DFT results

DFT (r2SCAN) predicts that Ta2NiSe5 [Cmcm] (axes a < b < c) (remark: without dispersion, so weakly bound layers or chains may lie too far apart) has a lattice constant a of 3.521 Å, a lattice constant b of 13.449 Å and a lattice constant c of 15.727 Å.

DFT (r2SCAN) gives w-Al0.67Sc0.33N:(Ti,C) with Ti substituting 2.08% of cations and C substituting 2.08% of anions (zero pressure, one Al31Sc16TiCN47 SQS) (remark: not checked against measurements) a lattice constant a of 3.274 Å and a lattice constant c of 5.002 Å.

r²SCAN+rVV10 predicts that zinc-blende-type AlN alloyed with Zn and V at cation fractions of 25% and 12.5%, respectively (zero pressure, one Al30Zn12V6N48 SQS) (remark: not checked against measurements) has a lattice constant a of 4.428 Å.

DFT (r2SCAN) gives the polar o-phase of Hf0.5Zr0.5O2 (Pca2₁) ((001)-oriented film at -2% biaxial strain, single Hf16Zr16O64 special quasirandom structure) (remark: not checked against measurements) a lattice constant a of 5.161 Å, a lattice constant b of 4.950 Å and a lattice constant c of 5.145 Å.

In the lab, Li2AgPb (F-43m) shows a = 6.678 Å (Li2EX series). DFT-PBEsol gives Li2AgPb [#216] a lattice constant a of 6.635 Å.

DFT (LDA) gives layered hexagonal (held flat) AlN with Mg on 4.17% of the cation sites and Sn on 4.17% of the cation sites (stress-free, one quasi-random Al44Mg2Sn2N48 cell) (remark: not checked against measurements) a lattice constant a of 3.301 Å and a lattice constant c of 4.154 Å.

Experimentally, WB (Cmcm) has a = 3.19 Å (oC8, on the paper's own axes). DFT (r2SCAN) gives beta-WB a lattice constant a of 3.1614 Å, a lattice constant b of 8.4582 Å and a lattice constant c of 3.0951 Å.

DFT (r2SCAN) gives lithium and titanium co-doped AlN, rocksalt phase, at 4.17% and 8.33% of the cation sites, respectively (zero pressure, one Al42Ti4Li2N48 SQS) (remark: not checked against measurements) a lattice constant a of 4.067 Å.

r²SCAN+rVV10 gives wurtzite AlN with Zn on 8.33% of the cation sites and Si on 8.33% of the cation sites ((0001) film at +3% biaxial strain, one quasi-random Al40Zn4Si4N48 cell) (remark: not checked against measurements) a lattice constant a of 3.194 Å and a lattice constant c of 4.897 Å.

DFT (r2SCAN) predicts that planar-constrained hexagonal h-GaN with 33.3% of the cations replaced by In (epitaxially strained to the (0001) plane of the wurtzite phase at +2% biaxial strain, single Ga32In16N48 SQS) (remark: not checked against measurements) has a lattice constant a of 3.370 Å and a lattice constant c of 5.087 Å.

As measured, Os (P63/mmc) has a = 2.73, c = 4.31 Å. RPBE gives Os [#194] a lattice constant a of 2.7639 Å and a lattice constant c of 4.3605 Å.

DFT-PBEsol gives planar-constrained hexagonal h-Al0.75Sc0.25N with 8.33% of the cations replaced by La (epitaxially strained to the (0001) plane of the wurtzite phase at -1% biaxial strain, single Al32Sc12La4N48 SQS) (remark: not checked against measurements) a lattice constant a of 3.264 Å and a lattice constant c of 4.655 Å.